{"formula": "hexagonal C3Ga3Sc", "sg": "No. 187", "case": "(11-20) slab, d_slab = 8.6 Å", "xc": "PET-MAD-S 1.6 (machine-learned potential)", "surface energy per unit area [J/m²]": 0.02}
{"formula": "trigonal As2In3P", "sg": "No. 156", "case": "(11-20) slab, d_slab = 8.6 Å", "xc": "PBE+D3(BJ)", "conduction band minimum below the vacuum level [eV]": 3.92}
{"formula": "monoclinic HgPb2Sn", "sg": "No. 8", "xc": "PBEsol", "remark": "doubtful: the cell and its end members may not have kept one structure", "mixing energy relative to Pb3Sn and Hg3Sn in the C2/m structure [meV atom⁻¹]": -0.143}
{"formula": "cubic AuIn2", "sg": "No. 225", "case": "(110) slab, d_slab = 11.8 Å", "xc": "PBE", "DOS within ~0.2 eV of EF [states/eV per atom]": 0.418}
{"formula": "orthorhombic PdSi2Ti", "sg": "No. 31", "case": "(010) slab, d_slab = 11.4 Å", "xc": "PET-MAD-S 1.6 (machine-learned potential)", "surface energy per unit area [J/m²]": 0.99}
{"formula": "orthorhombic MgO2Zn", "sg": "No. 31", "case": "(100) slab, d_slab = 8.2 Å", "xc": "PBE", "remark": "doubtful: it includes the strain energy of another functional's geometry", "surface energy per unit area [J/m²]": 1.31}
{"formula": "orthorhombic AlB2Re2", "sg": "No. 65", "case": "(110) slab, d_slab = 8.8 Å", "xc": "PET-MAD-S 1.6 (machine-learned potential)", "surface energy per unit area [J/m²]": 2.91}
{"formula": "orthorhombic barium hydride", "xc": "PET-OMat-S (machine-learned potential)", "V/N [Å³/atom]": 18.8, "experiment": "volume 18.54 Å³/atom (diffraction)"}
{"formula": "trigonal InN2Sc", "sg": "No. 156", "xc": "PBEsol", "conduction-band effective mass [m₀]": 0.19}
{"formula": "PdNiGeSi", "sg": "Pmn21", "xc": "PET-OMat-S (machine-learned potential)", "incompressibility [GPa]": 136}
{"formula": "cubic Co4ScTi", "sg": "No. 216", "xc": "PBE", "DOS within ~0.4 eV of EF [states/eV per atom]": 1.307, "spin polarization near the Fermi level [%]": -34.56, "largest local magnetic moment (spin contribution) [μ_B]": 0.898}
{"formula": "zinc selenide", "case": "(110) slab, d_slab = 12.0 Å", "xc": "MACE-MPA-0+D3(BJ) (machine-learned potential)", "surface energy per unit area [J/m²]": 0.56, "experiment": "surface energy 0.6 J/m² ((110) face, fracture energy, fracture experiments)"}
{"formula": "In2AlGaP4", "sg": "Cm", "case": "(010) surface, 10.1 Å film", "xc": "PBE", "surface energy per unit area [J/m²]": 0.67}
{"formula": "monoclinic As2Cu2MnNi", "sg": "No. 11", "case": "substitutional Sb on the As site (9-fold site), x_Sb = 25%", "xc": "PBE", "DOS within ~0.4 eV of EF [states/eV per atom]": 0.526, "spin polarization near the Fermi level [%]": -7.50, "cell spin magnetic moment [μ_B]": 6.885, "largest local magnetic moment (spin contribution) [μ_B]": 3.454}
{"formula": "monoclinic zinc metastannate", "sg": "No. 12", "xc": "LDA", "computed largest energy gap near the Fermi level [eV]": 1.528, "computed energy of the lowest unoccupied state relative to the highest occupied state [eV]": 1.528, "experiment": "ZnSnO3 (R-3): optical gap 3.7 eV (at an unstated temperature, by optical absorption)"}
{"formula": "defect chalcopyrite CdGa2Se4", "sg": "I-4", "case": "Si substituting for Ga (site 1 of 2), under -0.5% of biaxial strain in the (001) plane, 25% Si", "xc": "PBE", "computed largest energy gap near the Fermi level [eV]": 1.265, "computed energy of the lowest unoccupied state relative to the highest occupied state [eV]": 0.000, "experiment": "undoped CdGa2Se4 (I-4): band gap 2.43 eV"}
{"formula": "trigonal Bi2K2S6Sn", "sg": "No. 162", "xc": "MACE-MPA-0 (machine-learned potential)", "ΔEf [eV per atom]": -0.67}
{"formula": "tetragonal AlCrMo", "sg": "No. 107", "case": "(110) slab, d_slab = 4.3 Å", "xc": "PBE", "remark": "doubtful", "DOS within ~0.2 eV of EF [states/eV per atom]": 1.080}
{"formula": "monoclinic Bi4LaMg4Na", "sg": "No. 10", "case": "substitutional Te on the Bi site (next to 2 La, 4 Mg and 1 Na), x_Te = 25%", "xc": "LDA", "computed largest energy gap near the Fermi level [eV]": 0.461, "computed energy of the lowest unoccupied state relative to the highest occupied state [eV]": 0.000}
{"formula": "hexagonal S2SnTa", "sg": "No. 194", "xc": "PBE", "remark": "doubtful", "DOS within ~0.4 eV of EF [states/eV per atom]": 0.276}
{"formula": "IPZn2", "case": "2D form", "xc": "PBE+D3", "computed largest energy gap near the Fermi level [eV]": 1.168, "computed energy of the lowest unoccupied state relative to the highest occupied state [eV]": 1.168}
{"formula": "rhombohedral scandium(III) telluride", "sg": "No. 166", "xc": "PBE+D3(BJ)", "computed lowest direct bandgap [eV]": 0.952}
{"formula": "MnSO4", "sg": "Cmcm", "xc": "r2SCAN", "remark": "doubtful", "cell length c [Å]": 6.781, "experiment": "a = 5.267, b = 8.046, c = 6.848 Å (diffraction, on the paper's own axes)"}
{"formula": "cubic germanium dioxide", "sg": "No. 205", "case": "neutral O self-interstitial, supercell of 24 atoms, under oxygen-rich conditions", "xc": "PBE+D3(BJ)", "remark": "doubtful: it includes the strain energy of another functional's geometry", "formation enthalpy [eV]": 4.64}
{"formula": "monoclinic S11Sb8Se", "sg": "No. 6", "xc": "r2SCAN+D3(BJ)", "remark": "doubtful: it includes the strain energy of another functional's geometry", "ΔEf [eV per atom]": -0.36}
{"formula": "TiZrCN", "sg": "R3m", "case": "Ge substituting for C (next to 3 Ti and 3 Zr), 1 in 8", "xc": "rev-vdW-DF2", "DOS within ~0.4 eV of EF [states/eV per atom]": 0.361}
{"formula": "cubic barium stannate", "case": "substitutional In on the Ba site, 1/8 substitution", "xc": "PBEsol", "substitution energy E_sub [eV]": 5.38}
{"formula": "rhombohedral LuAP", "sg": "No. 161", "xc": "r2SCAN", "V/N [Å³/atom]": 10.0}
{"formula": "monoclinic GeSiTi2", "sg": "No. 10", "case": "neutral Ti vacancy, 24-atom simulation cell, with respect to the elemental phases", "xc": "PBE", "formation enthalpy [eV]": 1.82}
{"formula": "rhombohedral GaO3Sc", "sg": "No. 161", "case": "substitutional Hg on the Ga site, 1/8 substitution", "xc": "revPBE", "cell spin magnetic moment [μ_B]": 1, "largest local magnetic moment (spin contribution) [μ_B]": 0.113}
{"formula": "rhombohedral GaInMgO4", "sg": "No. 160", "case": "(11-20) slab, d_slab = 8.4 Å", "xc": "LDA", "ionization energy [eV]": 6.21}
{"formula": "NiSi", "sg": "Pmmn", "case": "(010) surface, 8.2 Å film", "xc": "AM05", "D(EF) [states/eV per atom]": 0.259}